DFT results

formula & space group & system & experiment & functional & remark & result \\
\hline
SrAl2TiO6 & R32 & at 3 GPa & - & vdW-DF & - & electron band mass 1.42 m₀ \\
SnCSi$_6$ & P$\bar{4}$2m, tetragonal & - & - & GGA-PBE & - & compression modulus 90 GPa \\
Y$_2$OSe$_2$ & Pnma, orthorhombic & - & - & GGA-PBEsol & - & density ρ 5.482 g cm⁻³; average nearest-neighbor distance 2.454 Å; unit cell dimension a 15.91 Å; b 3.870 Å; lattice constant c 6.924 Å; mean radius of the first coordination shell around the yttrium site 2.251 Å \\
KAlO2 & Fd-3m & - & - & GGA-PBEsol & - & calculated band gap 2.9 eV \\
Li$_2$In$_2$SSe$_3$ & C2, monoclinic & - & - & PW91 & - & calculated direct band gap 1.857 eV \\
orthorhombic PdGe & - & - & - & GGA-PBE & - & longest Ge–X distance (X = first-shell neighbor) 2.982 Å \\
Mo$_2$RhPt & Pmm2, orthorhombic & biaxially strained by +1.6% in the (100) plane & - & GGA-PBEsol & - & unit cell dimension a 2.724 Å; b 4.493 Å; lattice constant c 4.858 Å; density ρ 13.69 g cm⁻³; average nearest-neighbor distance 2.724 Å; minimum first-shell coordination distance d$_{min}$ of Mo 2.724 Å \\
Rb3GdO3 & I-43m & - & - & PBE+U & - & heat of formation -2.0 eV atom⁻¹ \\
wurtzite GaAs & P63mc & +3.6% uniaxial strain along [0001] & GaAs (P63mc): highest zone-centre phonon 267 cm⁻¹ (nanostructure, Raman scattering at room temperature) & GGA-PBE & without LO-TO splitting & top zone-centre optical mode 253 1/cm \\
Li$_3$PS$_4$ & I$\bar{4}$2m, tetragonal & +1% uniaxial deformation along [110] & - & GGA-PBEsol & - & calculated direct band gap 2.791 eV \\
Sc$_2$InGa$_3$N$_6$ & Cm, monoclinic & - & - & MACE-MPA-0 (machine-learned potential) & without LO-TO splitting & top zone-centre optical mode 614 1/cm \\
SnPt$_2$Se$_3$S$_3$ & - & atomically thin sheet & - & PBE+D3(BJ) & - & calculated band gap 0.3 eV \\